hexagonal cadmium telluride was studied in HSE06, where its calculated electronic band gap equals 1.58 eV. In the lab, CdTe (P63mc) shows a band gap of 1.47 eV (film, UV-Vis absorption).

the cobalt nickel silicide CoNi3Si4 (Pm) (+3% biaxial strain in the (100) plane) was studied in optB88-vdW, where its calculated electronic band gap equals 0.00 eV.

WNbSiGe (Pmm2) was studied in MS2, where its calculated electronic band gap equals 0.00 eV.

Within LDA, wurtzite aluminum nitride (P63mc) is found to have a calculated electronic band gap of 4.19 eV. In the lab, it shows a band gap of 6.2 eV (adamantine, 300 K).

alumina (R-3) was studied in GW (G0W0 from PBE), where its calculated electronic band gap equals 8.63 eV. When Al2O3 (corundum (alpha), R-3c) is measured, the optical gap is 8.8 eV (300 K, optical spectroscopy).

Within WC, PtPdSe4 (P21/c) (-2% uniaxial strain along [001]) is found to have a calculated electronic band gap of 0.20 eV.

Within LDA (VWN), 2H-gallium antimonide is found to have a calculated electronic band gap of 0.00 eV. Measurements on GaSb (P63mc) find a band gap of 0.84 eV (nanostructure, monochromated valence EELS onset).

Within LDA, BiSbS3 (C2) (+3.6% biaxial strain in the (100) plane, other dimensions held) is found to have a calculated electronic band gap of 1.08 eV.

Within optB86b-vdW, Bi5SbSe6 (P3m1) is found to have a calculated electronic band gap of 0.00 eV.

lanthanum copper oxyselenide (P4/nmm) (-0.8% biaxial strain in the (001) plane) was studied in HSEsol, where its calculated electronic band gap equals 2.68 eV. Experiment gives unstrained LaCuOSe (P4/nmm) a band gap of 2.8 eV (powder, diffuse reflectance absorption edge).

Within WC, the aluminum vanadium oxide AlV2O4 (Fd-3m) (started as Fd-3m) is found to have a calculated electronic band gap of 0.00 eV.

K2PbSiTe4 (C2/m) (-1.5% biaxial strain in the (001) plane) was studied in PBE, where its calculated electronic band gap equals 0.00 eV.